DFT results

formula & space group & measured & theory & bulk modulus B [GPa] \\
\hline
perovskite potassium zinc fluoride & Pm$\bar{3}$m, #221 & bulk modulus = 80 GPa (adiabatic) & r²SCAN+rVV10 & 88 \\
niobium triselenide (NbSe$_{3}$) & P2$_{1}$/m, #11 & - & r²SCAN+rVV10 & 45 \\